compound, symmetry, system, functional, remark, result, observed
Mg3Al2Si3O12, Ia-3d, O vacancy, HSE06, further charges may be stable, ε(0/2+) − Ev 3.90 eV; Ec − ε(0/2+) 3.16 eV, -
Ag0.508Cu0.492, Fm-3m, disordered solid solution, r2SCAN, -, V/N 15 Å³/atom, -
(001)-oriented Cs3AsSe4 surface, Pnma, "top layer Se, then 2 Cs", r²SCAN+rVV10, -, surface formation energy 0.3 J m-2, -
(10-11)-oriented Zn2LaSrSi2 surface, P-3m1, "top layer a half layer of La, then Zn", r2SCAN, -, outward relaxation of surface La atoms relative to the slab center -0.17 angstrom, -
Nb2Ba4O9, P6_3/m, "Vac_O center, 12i site at (0.11, 0.36, 0.61)", r²SCAN with HSE06 band edges, further charges may be stable, number of unpaired electrons in the +2 charge state 0.00; number of unpaired electrons in the 0 charge state 0.00; number of unpaired electrons in the -1 charge state 1, -
(110)-oriented CuAg2GeS4 surface, I-4, "top layer a half layer of S, then S and AgGe", r2SCAN, -, work function φ 6.4 eV, -
(01-12)-oriented MgMnC2O6 surface, R-3, "top layer a half layer of C2O2, then 2 O, from the bulk band edges", r²SCAN+U, -, ionisation energy 7.2 eV, -
ZrHfO4, Pc, "La_Hf–Y_Zr pair, ordered alloy structure", HSE06, the host may rearrange around La_Hf–Y_Zr(+1), μ_spin(q = +1) 1 μB, -
Nb2SrBa3O9, P-3m1, -, r2SCAN, -, V/N 16 Å³/atom, Nb2SrBa3O9 (P63/mmc): volume 16.33 Å³/atom (diffraction)
α-SnO, P4/nmm, Vac_O–Vac_Sn pair, HSE06, -, E_bind (positive if bound) for Vac_O²⁺ + Vac_Sn²⁻ ⇌ (Vac_O–Vac_Sn)⁰ 1.40 eV, -
Ge2SeS, P2_1/m, N_Se center, r²SCAN+rVV10 with HSE06 band edges, -, acceptor ionization energy (-/0) 0.04 eV; Ec − ε(-/0) 1.51 eV, -
Ba3In4O9, R32, "(01-12) surface, ending in half a plane of BaO over O, from the bulk band edges", r2SCAN, -, ionisation energy 4.4 eV, -
GaAlP2, R3m, "Ho on Ga's site, in the growth that favours it most", r²SCAN with HSE06 band edges, -, defect formation enthalpy with the Fermi energy at midgap 2.39 eV, -
(111)-oriented Mn surface, P4_132, "top layer 3 Mn, then 3 Mn and 3 Mn", r2SCAN, -, work function φ 3.9 eV, Mn (I-43m): work function 3.95 eV (mean of literature values)
Bi3LaTe6, P2_1/m, "Sn_Bi center, Wyckoff position 2e at (0.6, 0.25, 0.15)", r²SCAN+rVV10 with HSE06 band edges, -, acceptor ionization energy (-/0) 0.01 eV; Ec − ε(-/0) 1.12 eV, -
monoclinic HfO2, P2_1/c, S_O–Li_i pair, r2SCAN, a level of S_O–Li_i may be missing, E_bind (positive if bound) for S_O²⁺ + Li_i⁺ ⇌ (S_O–Li_i)³⁺ -0.24 eV; E_bind (positive if bound) for S_O⁰ + Li_i⁺ ⇌ (S_O–Li_i)⁺ 0.08 eV, -